Simulation summary

compound  symmetry  system  lab value  method  remark  result
HfSSe  P2_1/m  nanosheet, 2 ML  -  rSCAN  -  valence band maximum below the vacuum level 6.20 eV
MgZn3O4  P3m1  Cu(Mg) defect, 1/4 substitution  MgZn3O4 (alloy, P63mc): band gap = 3.83 eV (film, optical absorption)  DFT-HSE06  doubtful  theoretical width of the largest electronic gap close to EF 2.774 eV
GeBiSbTe4  R3m  nanosheet, 1-layer-thick film  -  DFT-HSE06  doubtful  valence band maximum below the vacuum level 5.47 eV
MgZnO2  P4/mmm  (110) surface, 8.6 Å film  -  DFT-HSE06  -  valence band maximum below the vacuum level 5.64 eV
Cu2O  Pn-3m  -  formation enthalpy = -39.8 kcal/mol (298 K)  optB88-vdW  -  ΔHf -0.49 eV atom⁻¹
Ta3NbC4  P-6m2  neutral V(Ta) defect (site 2 of 2), 32 atoms per supercell, pure elements as reference  -  PET-MAD-S 1.6 (machine-learned potential)  -  formation energy 4.87 eV
In2O3 (indium(III) oxide)  C2/m  -  In2O3 (R-3c): volume = 12.61 Å³/atom (diffraction)  DFT-PBE  -  cell volume per atom 13.8 Å³ per atom
NbW2MoSe8  Pmm2  -  -  r2SCAN+D3(BJ)  -  density of states within about 0.4 eV of the Fermi energy 0.260 states/eV per atom
Cd2SeTe  P-4m2  As substituting for Te, under -2.4% of biaxial strain in the (001) plane, 1 in 8  -  PET-OMat-S (machine-learned potential)  -  energy of substitution 1.06 eV
InCu3O2  R-3m  (0001)-oriented surface, 13.1 Å thick film  -  DFT-PBE  -  valence band maximum below the vacuum level 4.24 eV
Mg2CdPAs  P3m1  Al substituting for Cd, 1 in 6  -  DFT-PBE  -  energy of substitution -0.21 eV
CoNi3  P6_3/mmc  (0001)-oriented surface, 8.0 Å thick film  -  DFT-PBEsol  -  electron work function 5.20 eV
Pb4SnSe4Te  Cm  -  -  DFT-PBEsol  -  a 7.519 Å; lattice parameter b 4.341 Å; lattice constant c 17.90 Å
BaMo6S8  R-3  -  -  AM05  -  density of states within about 0.4 eV of the Fermi energy 0.493 states/eV per atom
TlGaSe2 (thallium gallium diselenide)  I4/mcm  (100)-oriented surface, 11.7 Å thick film  -  DFT (LDA)  -  average distance from each atom to its closest neighbor 2.602 Å; extent of the slab's atomic coordinates along the surface normal 10.31 Å; closest atom–atom distance 2.390 Å
SiGe5N8  Cc  neutral V(Ge) defect (site 3 of 5), 28 atoms per supercell, pure elements as reference  -  DFT-r2SCAN  doubtful: it includes the strain energy of another functional's geometry  formation energy 9.05 eV
collapsed tetragonal Ca122  I4/mmm  (101)-oriented surface, 11.0 Å thick film  -  DFT-PBE  doubtful: it includes the strain energy of another functional's geometry  surface energy per unit area 1.35 J/m2
Fe3NiB2  Fmm2  -  -  DFT (LDA)  -  density of states within about 0.2 eV of the Fermi energy 1.027 states/eV per atom; spin polarisation in the vicinity of the Fermi level -28.87 %; largest local spin magnetic moment μ_spin 1.559 Bohr magnetons
orthorhombic nickel germanide  Pnma  -  -  revPBE  -  density of states within about 0.2 eV of the Fermi energy 0.297 states/eV per atom
Ti2WSi6  C222  -  -  PET-OMAD-S (machine-learned potential)  -  cell volume per atom 13.6 Å³ per atom
WMoS4  Pmmn  -  -  GFN1-xTB (tight binding)  -  cell volume per atom 17.3 Å³ per atom
LiFe6Si2Ge2  R3m  -  -  LAK  doubtful: it includes the strain energy of another functional's geometry  ΔHf 0.06 eV atom⁻¹
Li2CuGe  F-43m  (110)-oriented surface, 8.5 Å thick film  -  PET-MAD-S 1.6 (machine-learned potential)  -  surface energy per unit area 0.97 J/m2
Ga8Se5S3  -  nanosheet  -  HSE06@PBE  -  theoretical width of the largest electronic gap close to EF 3.113 eV; theoretical energy gap between occupied and unoccupied states 3.113 eV
TiS2  P-3m1  sheet, 2 layers  -  RPBE  doubtful  density of states within about 0.2 eV of the Fermi energy 0.135 states/eV per atom
Au2Cu2InSn  I4mm  -  -  DFT (LDA)  -  density of states within about 0.2 eV of the Fermi energy 0.295 states/eV per atom
PdNiSi2  Pmc2_1  (010)-oriented surface, 17.5 Å thick film  -  DFT-PBEsol  -  density of states within about 0.2 eV of the Fermi energy 0.407 states/eV per atom
Sn2CGe  P3m1  (11-20) surface, 5.9 Å film  -  DFT-PBEsol  doubtful: it includes the strain energy of another functional's geometry  surface energy per unit area 0.42 J/m2
L12 Ni3Fe  Pm-3m  (111)-oriented surface, 4.1 Å thick film  -  DFT-PBE  -  magnetization M 1.21 μB per atom
W2MoS6  -  neutral V(S) defect (next to 2 Mo and 1 W) in a sheet, cell size N_atoms = 27  -  DFT-PBEsol  -  valence band maximum below the vacuum level 5.72 eV
rock-salt scandium mononitride  Fm-3m  (110)-oriented surface, 12.8 Å thick film  -  DFT-PBE  -  average distance from each atom to its closest neighbor 2.147 Å; extent of the slab's atomic coordinates along the surface normal 10.95 Å; closest atom–atom distance 2.101 Å
PbSnS2  Amm2  neutral Pb-on-S antisite (5-fold site), 24-atom cell  -  DFT-PBEsol  -  theoretical energy gap between occupied and unoccupied states 0.000 eV